{"formula": "Mg3BN3", "sg": "P63/mmc", "case": "-0.75% biaxial strain in the (0001) plane", "xc": "PBEsol", "atomic volume [Å³ per atom]": 12, "measured": "unstrained Mg3BN3 (P63/mmc): volume = 12.46 Å³/atom (diffraction)"}
{"formula": "TiRh4Al3", "sg": "P4/mmm, no. 123", "xc": "LDA", "density of states within about 0.2 eV of the Fermi energy [states/eV per atom]": 0.516}
{"formula": "TiSe2 (titanium(IV) selenide)", "sg": "Fd-3m, no. 227", "case": "constrained to the TiS2 lattice", "xc": "r²SCAN", "density of states within about 0.4 eV of the Fermi energy [states/eV per atom]": 0.234}
{"formula": "ScAl4As5", "sg": "I-4, no. 82", "xc": "SevenNet-l3i5 (machine-learned potential)", "remark": "without LO-TO splitting", "maximum zone-center phonon frequency (no LO-TO splitting) [cm^-1]": 330}
{"formula": "LaNiSn", "sg": "P4/nmm, no. 129", "xc": "MS2", "density of states within about 0.2 eV of the Fermi energy [states/eV per atom]": 0.601}
{"formula": "Na2MnSnS4", "sg": "I-4", "case": "+3% biaxial strain in the (001) plane, other dimensions held", "xc": "PBE0", "maximum local spin moment [μ_B]": 4.492}
{"formula": "Rh3Ir", "sg": "Pm-3m, no. 221", "case": "-1.5% [001] uniaxial strain", "xc": "HSE06", "atomic volume [Å³ per atom]": 14}
{"formula": "CdHg2Te2Se", "sg": "Cmc21, no. 36", "xc": "Stillinger-Weber (force field)", "K0 [GPa]": 46}
{"formula": "WCo3Al2", "sg": "P4/mmm, no. 123", "case": "ε_biax = -1.5% in the (001) plane", "xc": "r²SCAN+rVV10", "density of states within about 0.2 eV of the Fermi energy [states/eV per atom]": 0.384, "strain energy [meV per atom]": 7.410, "mean in-plane stress σ∥ (positive = tensile) [GPa]": -6.771}
{"formula": "Hf3NbBi2P2", "sg": "P3m1, no. 156", "xc": "PET-OMAD-S (machine-learned potential)", "K0 [GPa]": 121}
{"formula": "CaPbO2S", "sg": "P4mm, no. 99", "xc": "PBEsol", "density of states within about 0.2 eV of the Fermi energy [states/eV per atom]": 0.187}
{"formula": "Ca4BiTe2Br", "sg": "I4/mmm, no. 139", "case": "at a pressure of 1.5 GPa", "xc": "HSE06", "atomic volume [Å³ per atom]": 31}